{"formula": "Co2 Cu1 Ru1", "sg": "C2/m", "case": "+2.4% [010] uniaxial strain", "xc": "GGA-PBEsol", "remark": "not the ground state", "magnetic moment per atom [μB per atom]": 0.62}
{"formula": "O3 W1", "sg": "Pm3̄m", "case": "(110) biaxial strain, ε_∥ = +2%, ε_⊥ = 0", "xc": "GGA-PBEsol", "remark": "without LO-TO splitting", "ω_max(Γ) [cm⁻¹]": 548}
{"formula": "Co1 Pd1 Si1", "sg": "P6̄2m", "xc": "r²SCAN", "cell volume per atom [Å³ per atom]": 12.3}
{"formula": "TaMo3S5Se3", "sg": "Pm", "xc": "r²SCAN", "density of states N(E) averaged over approximately E_F ± 0.4 eV [states/eV per atom]": 0.215}
{"formula": "Pt1 S1 Se1", "sg": "P3m1", "case": "P3m1 ordering, 20% unlike pairs", "xc": "DFT-LDA", "remark": "doubtful: it includes the strain energy of another functional's geometry", "ΔE relative to the P3m1 ordered structure (60% unlike pairs) [meV atom⁻¹]": 2.730}
{"formula": "anatase TiO₂", "sg": "I4₁/amd", "case": "(100) biaxial strain, ε = -3%", "measured": "unstrained TiO2 (anatase, I41/amd): hole mass 0.8 m_e (298 K)", "xc": "GFN1-xTB (tight binding)", "directionally averaged hole effective mass (harmonic mean) [mₑ]": 0.936, "strain energy E_s [meV atom⁻¹]": 9.041, "mean biaxial stress (tension positive) [GPa]": -5.580}
{"formula": "Be1 Cr1 Cs1 F6", "sg": "P2₁/m", "xc": "PBE+U", "magnetic moment per atom [μB per atom]": 0.00}
{"formula": "HgSi4", "sg": "Ccce", "case": "on the lattice of CuSi4", "xc": "GGA-PBEsol", "calculated energy gap [eV]": 0.00}
{"formula": "La1 O1 S1", "sg": "Cmce", "case": "(001) biaxial strain, ε = -2.25%", "xc": "GGA-PBEsol", "strain energy E_s [meV atom⁻¹]": 10.53, "mean biaxial stress (tension positive) [GPa]": -4.042}
{"formula": "As1 Ga4 N3", "sg": "Cm", "xc": "LAK", "remark": "doubtful: it includes the strain energy of another functional's geometry", "E_f [eV per atom]": -0.30}
{"formula": "CuAu-ordered In₀.₅Ga₀.₅Sb", "sg": "P4̄m2", "case": "+1.2% [100] uniaxial strain", "xc": "MACE-MPA-0 (machine-learned potential)", "remark": "without LO-TO splitting", "ω_max(Γ) [cm⁻¹]": 192}
{"formula": "Pb4Te3Se", "case": "sheet", "xc": "HSEsol", "calculated E_g^dir [eV]": 1.652}
{"formula": "ordered W₀.₂Mo₀.₈S₂", "sg": "Cm", "case": "(100) biaxial strain, ε = +2%", "xc": "PBE+D3(BJ)", "cell volume per atom [Å³ per atom]": 17.7}
{"formula": "ordered Mg₀.₇₅Zn₀.₂₅O", "sg": "P3m1", "case": "(112̄0) biaxial strain, ε = +3%", "xc": "GGA-PBEsol", "CBM effective mass [mₑ]": 0.29}
{"formula": "SiSn", "sg": "P3m1", "xc": "GFN1-xTB (tight binding)", "bulk modulus B_0 [GPa]": 61}
{"formula": "Co1 Ge1 Sn1", "sg": "Pbca", "xc": "GGA-PBE", "largest on-site spin moment [Bohr magnetons]": 0.000}
{"formula": "Cu2 K1 Se4 Ta1", "sg": "Ama2", "case": "(010) biaxial strain, ε = +1%", "measured": "Cu2 K1 Se4 Ta1 (Ama2): a = 7.662, b = 18.829, c = 5.66 Å (diffraction, on the paper's own axes)", "xc": "r²SCAN", "lattice parameter along the a axis [Å]": 7.824, "cell parameter along the b axis [Å]": 18.98, "unit-cell parameter c [Å]": 5.734, "D_calc [g/cm³]": 5.172, "mean nearest-neighbour distance [Å]": 2.554, "smallest first-neighbour distance of potassium [Å]": 3.450}
{"formula": "B2 C3 Hf2 Ti3", "sg": "Cm", "case": "(010) biaxial strain, ε = -0.5%", "xc": "PET-OMat-S (machine-learned potential)", "cell volume per atom [Å³ per atom]": 11.7}
{"formula": "ordered AlSe₀.₇₅S₀.₂₅", "sg": "P3m1", "xc": "GGA-PBE", "calculated E_g^dir [eV]": 2.240}
{"formula": "Pu2C3-type Y₂C₃", "case": "-1% [111] uniaxial strain", "xc": "GGA-PBEsol", "cell volume per atom [Å³ per atom]": 13.5}
{"formula": "WCoSi", "sg": "Amm2", "case": "-1.6% uniaxial strain along [010]", "xc": "GGA-PBE", "cell volume per atom [Å³ per atom]": 12.3}
{"formula": "Ge2 N4 Si1", "sg": "Cc", "case": "(001) biaxial strain, ε = -1%", "xc": "PBE+D3", "CBM effective mass [mₑ]": 0.31}
{"formula": "Pb1 S2 Sn1", "sg": "P2₁/c", "xc": "HSE06@PBE", "calculated E_g^dir [eV]": 1.398}
{"formula": "Al1 S1", "case": "nanosheet", "xc": "optB88-vdW", "remark": "without LO-TO splitting", "ω_max(Γ) [cm⁻¹]": 494}
{"formula": "B2 N3 Sb1", "sg": "Cmcm", "xc": "TPSS", "density of states N(E) averaged over approximately E_F ± 0.4 eV [states/eV per atom]": 0.293}
{"formula": "ordered SnS₀.₅Se₁.₅", "sg": "P2/m", "case": "(001) biaxial strain, ε = +1.2%", "xc": "PBE+D3(BJ)", "longest Se bond length in the first coordination shell [Å]": 2.734, "strain perpendicular to the (001) plane [%]": -1.387}
{"formula": "As1 I1 Ta1", "sg": "R3m", "case": "at 1 gigapascals", "xc": "rVV10", "remark": "doubtful: the average over energy may be far from the value at the Fermi level itself, and can even change the other way", "density of states N(E) averaged over approximately E_F ± 0.2 eV [states/eV per atom]": 0.508}
{"formula": "cubic LaFeO3", "sg": "Pm-3m", "case": "at 6 GPa", "xc": "GGA-PBE", "density of states N(E) averaged over approximately E_F ± 0.2 eV [states/eV per atom]": 0.501, "spin polarization around the Fermi energy [%]": -65.18}
{"formula": "Hf1 S8 Ti1 Zr2", "sg": "P4̄m2", "xc": "MACE-MPA-0 (machine-learned potential)", "E_f [eV per atom]": -1.21}
{"formula": "GeI2", "case": "sheet", "xc": "PET-OMAD-S (machine-learned potential)", "mean in-plane stiffness (2D Young's modulus) [N/m]": 20.03}
{"formula": "Cd2 Hg1 S3", "sg": "P6₃mc", "case": "with the lattice vectors of HgZn₂S₃", "xc": "PBE+D3", "calculated E_g^dir [eV]": 0.984}
{"formula": "WTiSi2", "sg": "Pmc21", "case": "+2% uniaxial strain along [001]", "xc": "GGA-PBE", "density of states N(E) averaged over approximately E_F ± 0.2 eV [states/eV per atom]": 0.724}